With r2SCAN+rVV10, we obtain for alpha-PbO an atomic volume of 19.9 Å^3/atom. In the lab, it shows a volume of 19.88 Å³/atom (300 K, diffraction).
With HSE06, we obtain for ZnO (space group I-43d) an atomic volume of 11.4 Å^3/atom. When ZnO (P63mc) is measured, the volume is 11.80 Å³/atom (diffraction).